Simulation summary

Calculations on the magnesium cadmium zinc oxide MgCdZn2O4 (P3m1) with MACE-MPA-0 (machine-learned potential) (remark: without LO-TO splitting) yield a highest phonon wavenumber at q = 0 (without LO–TO splitting) of 550 cm^-1. In experiments on Si0.5Ge0.5 (diamond-type random alloy, Fd-3m), the highest zone-centre phonon is 490 cm⁻¹ (film, 300 K, Raman scattering). Calculations on zincblende Si0.5Ge0.5 (+1.5% biaxial strain parallel to (001)) with PET-MAD-S 1.6 (machine-learned potential) (remark: without LO-TO splitting) yield a highest phonon wavenumber at q = 0 (without LO–TO splitting) of 405 cm^-1. Calculations on Cd1 Mn4 P4 S1 (I4/mmm) with MACE-MPA-0 (machine-learned potential) (remark: without LO-TO splitting) yield a highest phonon wavenumber at q = 0 (without LO–TO splitting) of 369 cm^-1. With PBE+D3(BJ), we obtain for Bi2 Sb2 Se3 Te3 (Cm) (pressurized to 1.5 GPa) (remark: without LO-TO splitting) a highest phonon wavenumber at q = 0 (without LO–TO splitting) of 177 cm^-1. Calculations on Be2BiBr (P3m1) (on the lattice of Be2BiI) with PBE+D3(BJ) (remark: without LO-TO splitting) yield a highest phonon wavenumber at q = 0 (without LO–TO splitting) of 487 cm^-1. Measurements on AlN (F-43m) find a highest zone-centre phonon of 646 cm⁻¹ (film, infrared spectroscopic ellipsometry). With r2SCAN meta-GGA, we obtain for wurtzite aluminum nitride (+0.75% biaxial strain parallel to (0001)) (remark: without LO-TO splitting) a highest phonon wavenumber at q = 0 (without LO–TO splitting) of 735 cm^-1. With PBE+D3(BJ), we obtain for Hf1 Pt1 S2 Se2 (Pm) (applied [010]–[100] shear of +6.75%) (remark: without LO-TO splitting) a highest phonon wavenumber at q = 0 (without LO–TO splitting) of 330 cm^-1. Calculations on antifluorite dipotassium oxide (under uniaxial strain of +1.6% in the [111] direction, other dimensions fixed) with GGA-PBEsol (remark: without LO-TO splitting) yield a highest phonon wavenumber at q = 0 (without LO–TO splitting) of 202 cm^-1. Calculations on As1 Ga2 In2 N3 (Pm) with PET-OMAD-S (machine-learned potential) (remark: without LO-TO splitting) yield a highest phonon wavenumber at q = 0 (without LO–TO splitting) of 574 cm^-1. As measured, unstrained BeO (bromellite, P63mc) has a highest zone-centre phonon of 1097 cm⁻¹ (Raman). With GGA-PBE, we obtain for β-beryllium oxide (+2% biaxial strain parallel to (001)) (remark: without LO-TO splitting) a highest phonon wavenumber at q = 0 (without LO–TO splitting) of 943 cm^-1. Calculations on MoSeTe (P-6m2) with MACE-MPA-0+D3(BJ) (machine-learned potential) (remark: without LO-TO splitting) yield a highest phonon wavenumber at q = 0 (without LO–TO splitting) of 316 cm^-1. Calculations on the copper scandium aluminum oxide Cu2ScAlO4 (P2/m) with GGA-PBEsol (remark: without LO-TO splitting) yield a highest phonon wavenumber at q = 0 (without LO–TO splitting) of 719 cm^-1.